Q: What does hybrid DFT (HSE06) give for BaZn2P2 in P-3m1 (remark: doubtful: it includes the strain energy of another functional's geometry)?
A: The formation energy is -0.76 eV per atom.

Q: What does SCAN+rVV10 give for tetragonal SiS2 (silicon disulfide) in I4/mcm?
A: The volume is 25.9 Å³ per atom.
Experimentally, SiS2 (I-42d) has a volume of 21.34 Å³/atom (diffraction).